First-principles data

- orthorhombic Sb$_{2}$S$_{3}$: r2SCAN0 elastic constant C33 31.5 GPa, elastic constant C44 27.0 GPa, elastic constant C66 6.6 GPa
- YbTe (#225): HSEsol isotropic shear modulus 28.7 GPa, isotropic Young's modulus 70.1 GPa, isotropic Poisson's ratio 0.218, elastic constant C11 104 GPa, elastic constant C12 10.2 GPa, elastic constant C13 10.2 GPa
- Ba$_{3}$V$_{4}$O$_{13}$ (#15): r2SCAN0 (remark: of the electrons alone, at long wavelengths) refractive index 1.75, birefringence 0.0430
- rock-salt PbS: MS2 bulk modulus 60 GPa [lab value: bulk modulus 52.88 GPa (galena, 298 K)]
- NbS$_{2}$Cl$_{2}$ (#12), geometry: r2SCAN-rVV10: G0W0 from r2SCAN, plus r2SCAN's shift by spin-orbit coupling computed band gap 2.85 eV [lab value: band gap 1.89 eV (single crystal, 298 K, indirect, optical absorption)]
- KSbSe2 (P-1): LDA volume 28.1 Å³/atom [lab value: volume 30.48 Å³/atom (diffraction)]
- D024 ZrPd$_{3}$ (#194): HSE06 volume 15.9 Å³/atom [lab value: volume 15.74 Å³/atom (diffraction)]
- MgGa$_{2}$S$_{4}$ (#15): PBEsol formation energy -0.93 eV/atom